{"compound": "ordered Mg₀.₅Hg₀.₂₅Zn₀.₂₅S", "space_group": "P4̄m2, No. 115", "method": "BEEF-vdW", "θD^el [K]": 265.4}
{"compound": "SrCu₂Sn₂ intermetallic", "space_group": "C2/m, No. 12", "method": "PET-MAD-S 1.6 (machine-learned potential)", "E_form [eV per atom]": -0.4}
{"compound": "ZnSiN₂", "space_group": "P3m1, No. 156", "method": "GLLB-SC", "hole conductivity effective mass (directional harmonic mean) [mₑ]": 0.828}
{"compound": "Ti₂Rh intermetallic", "space_group": "I4/mmm, No. 139", "system": "-1.2% biaxial strain in the (001) plane", "method": "HISS", "calculated E_gap [eV]": 0.0, "observed": "unstrained Ti2Rh (phase not stated): band gap = 0 eV (a metal, no gap)"}
{"compound": "SrBiBS4", "space_group": "C2/m", "method": "DFT-HSE06", "calculated E_gap [eV]": 2.5}
{"compound": "RuRhZnSn", "space_group": "F-43m", "method": "rev-vdW-DF2", "DOS within ~0.2 eV of EF [states/eV per atom]": 0.309, "average vF [10⁵ m/s]": 7.347}
{"compound": "MgSc2ZrN4", "space_group": "I-42m", "method": "DFT-HSE06", "calculated min. direct gap [eV]": 3.546, "arithmetic mean of the Voigt and Reuss shear moduli [GPa]": 51.01, "polycrystalline Young's modulus (Hill) [GPa]": 136.7, "elastic stiffness c11 [GPa]": 174.0, "elastic stiffness c12 [GPa]": 123.3, "elastic stiffness c13 [GPa]": 124.8}
{"compound": "ordered Si₀.₅Sn₀.₅", "space_group": "P6̄m2, No. 187", "system": "+1.6% biaxial strain in the (0001) plane", "method": "GFN1-xTB (tight binding)", "V/N [A^3/atom]": 28}
{"compound": "Ag2HgSnSeS3", "space_group": "Cm", "method": "DFT-PBEsol", "V/N [A^3/atom]": 25}
{"compound": "BaBiO₂Cl", "space_group": "Cmcm, No. 63", "method": "DFT-HSE06", "calculated E_gap [eV]": 4.4, "observed": "band gap = 3.71 eV (powder, UV-vis diffuse reflectance)"}
{"compound": "Ba2SiO4", "space_group": "I4/mmm", "method": "LAK", "V/N [A^3/atom]": 14, "observed": "Ba2SiO4 (Pnma): volume = 15.84 Å³/atom (diffraction)"}
{"compound": "magnesium zinc indium oxide (MgZn₂In₂O₆)", "space_group": "R3m, No. 160", "system": "+1% biaxial strain in the (11-20) plane", "method": "DFT-r2SCAN", "strain energy [meV atom⁻¹]": 1.470, "mean in-plane stress σ∥ (positive = tensile) [GPa]": 1.861}